Computed values

Within DFT (PBEsol), Zn5S2SeTe2 in R3m is found to have a computed smallest direct gap of 0.271 eV. Within GW (G0W0 from LDA), the hafnium tin sulfide HfSnS4 in P3m1 ((0001) in-plane biaxial strain of -1%) is found to have a computed smallest direct gap of 2.693 eV. Within PBE0@PBE, the zinc tungsten nitride Zn3WN4 in Pmn21 ((100) biaxial strain, ε∥ = -3.6%, ε⊥ = 0) is found to have a computed smallest direct gap of 5.039 eV. Within WC, HfTiO4 in Pc is found to have a computed smallest direct gap of 2.954 eV. Within PBEsol+D3(BJ), PI3 in R-3 (-1% uniaxial strain along [1-100]) is found to have a computed smallest direct gap of 2.109 eV. B2O3 (boric oxide) in R-3c ((0001) in-plane biaxial strain of +3%) was studied in PBE0@PBE, where its computed smallest direct gap equals 7.312 eV. the sodium niobium selenide NaNbSe3 in R3c was studied in r2SCAN meta-GGA, where its computed smallest direct gap equals 1.014 eV. SrTiO3 in Amm2 was studied in GW (G0W0 from PBE), where its computed smallest direct gap equals 3.775 eV. As measured, SrTiO3 (perovskite, Pm-3m) has a smallest direct gap of 3.75 eV (ellipsometry). Li2HfF6 in P-31m was studied in GW (G0W0 from PBE), where its computed smallest direct gap equals 11.66 eV. Within vdW-DF-cx, the copper indium aluminum oxide Cu4In3AlO8 in C2/m ((001) in-plane biaxial strain of +0.75%) is found to have a computed smallest direct gap of 0.695 eV. ZrGeO4 (zirconium germanate) in P321 (0.5 GPa) was studied in SCAN, where its computed smallest direct gap equals 4.586 eV. Within DFT (PBE), Ge5HfN8 in Pm is found to have a computed smallest direct gap of 1.283 eV. Within r2SCAN0, Rb2PbCl6 (rubidium hexachloroplumbate) in Fm-3m is found to have a computed smallest direct gap of 3.210 eV. Within HSE06@PBE, a sheet of Tl4O3 is found to have a computed smallest direct gap of 2.111 eV. Within HSE06@PBE, SrAl2HfO6 in R32 (at 4 GPa) is found to have a computed smallest direct gap of 5.714 eV. the lanthanum bismuth aluminum oxide LaBi2AlO6 in Pmn21 was studied in r2SCAN meta-GGA, where its computed smallest direct gap equals 2.488 eV. ZrHfCl4F4 in P2 was studied in GLLB-SC, where its computed smallest direct gap equals 6.655 eV. Within DFT (PBEsol), ordered Mg0.5Zn0.5Se in R3m ((0001) in-plane biaxial strain of +0.75%) is found to have a computed smallest direct gap of 1.632 eV. MoSeS (molybdenum sulfide selenide) in P-3m1 ((0001) biaxial strain, ε∥ = +3.6%, ε⊥ = 0) was studied in HSE06 hybrid DFT, where its computed smallest direct gap equals 1.790 eV. KSbO2 in R-3m was studied in HSE06@PBE, where its computed smallest direct gap equals 2.512 eV. Within HSE06@PBE, double perovskite strontium magnesium tungstate in I4/m ((001) in-plane biaxial strain of +1%) is found to have a computed smallest direct gap of 4.788 eV. When unstrained Sr2MgWO6 (I4/m) is measured, the optical gap is 3.6 eV (onset of absorption, approximate). zinc-blende ScN in F-43m was studied in HSE06 hybrid DFT, where its computed smallest direct gap equals 3.660 eV. Experimentally, ScN (rock-salt, Fm-3m) has a smallest direct gap of 2.1 eV. Within DFT (PBEsol), the lithium silver indium selenide LiAgIn2Se4 in I-4 is found to have a computed smallest direct gap of 0.756 eV. Zr3SiGe2O12 in P2 was studied in HSE06 hybrid DFT, where its computed smallest direct gap equals 6.217 eV. ordered Ge0.125Si0.875 in Pm (+2.4% [001] uniaxial strain, lateral dimensions fixed) was studied in B3PW91, where its computed smallest direct gap equals 1.637 eV. Within r2SCAN meta-GGA, Li2N2S3O3 in C2 (+2% uniaxial strain along [100]) is found to have a computed smallest direct gap of 1.408 eV. Within WC, CaSc2Si2 in P4mm (remark: doubtful: the gap is so narrow that the bands may be crossed or inverted) is found to have a computed smallest direct gap of 0.501 eV. ordered InP0.8As0.2 in I-4m2 ((001) in-plane biaxial strain of -0.75%) was studied in DFT (PBE), where its computed smallest direct gap equals 0.220 eV. the lead calcium titanium oxide PbCaTi2O6 in P4/mmm (4.5 GPa) was studied in GLLB-SC, where its computed smallest direct gap equals 3.855 eV. Within GFN1-xTB (tight binding), ZrSe3 (zirconium triselenide) in P21/m (-1% [010] uniaxial strain) (remark: doubtful: the gap is so narrow that the bands may be crossed or inverted) is found to have a computed smallest direct gap of 0.472 eV. Within DFT (PBEsol), SnWO5 in Pm (+1.2% uniaxial strain along [100]) is found to have a computed smallest direct gap of 1.119 eV. Within HSE06@PBE, Mg5ZnO6 in Cm is found to have a computed smallest direct gap of 4.651 eV.